Simulation summary

Formula & Space group & Case & Theory & Remark & Result & experimental value \\
\hline
IrSnBi$_3$Br$_2$ & No. 8 & - & PBE & - & heat of formation -0.3 eV per atom & - \\
WIr & No. 123 & - & r2SCAN & - & V/N 15 A^3/atom & WIr (Pmma): volume 14.78 Å³/atom (diffraction) \\
Hg2AuTe2F & P21 & - & r2SCAN+D4 & - & heat of formation -0.5 eV per atom & - \\
Eu$_2$BrClF$_2$ & No. 99 & - & PBEsol & - & PBEsol bandgap without the f bands for the valence state in the Hubbard-I approximation 5.1 eV & - \\
ZrBeSi & No. 194 & - & PBE & - & bulk modulus 140 GPa & - \\
TiFeCo$_2$Al$_2$ & No. 44 & - & r2SCAN & - & V/N 12 A^3/atom & - \\
Tl$_2$GeTe$_3$ & No. 12 & - & HSEsol & - & heat of formation -0.2 eV per atom & - \\
β-sodium manganese(III) oxide & - & - & r2SCAN+U & - & maximum local magnetic moment 3.32 μB & NaMnO2 (C2/m): ordered moment 2.92 μB (for Mn, neutron powder diffraction) \\
BaNd2PtO5 & P4/mbm & - & PBE & 4f levels left out & computed E$_g$ 2.4 eV & - \\
BaSrTc$_2$O$_6$ & No. 225 & transition: Néel & r2SCAN linear response & - & paramagnetic Curie temperature θ$_p$ from linear-response theory -1053 K; spin-wave bandwidth (linear response) 251 meV; spin-wave velocity (linear response) 88.2 km s⁻¹ & - \\
VBrCl$_2$ & No. 12 & - & r2SCAN+U & - & ρ 3.25 g/cm3; formation energy with respect to competing phases 10 meV/atom & - \\
CrUB4 & Pbam & - & r2SCAN & - & net magnetization 0.0 Bohr magnetons per atom & - \\
Cu2FeGeSe4 & I-42m & - & r2SCAN & - & current spin polarization along the optimal direction 0.0 %; maximum altermagnetic splitting ΔE$_{max}$ 0.00 eV; mean altermagnetic band splitting 0.000 eV & - \\
KNaCr$_2$S$_4$ & No. 74 & - & PBE & - & computed E$_g$ 0.8 eV & - \\
RaFeF$_6$ & No. 12 & - & r2SCAN+U & - & computed minimum direct energy gap 0.72 eV & - \\
UCuSn & No. 194 & - & r2SCAN & - & heat of formation -0.2 eV per atom & - \\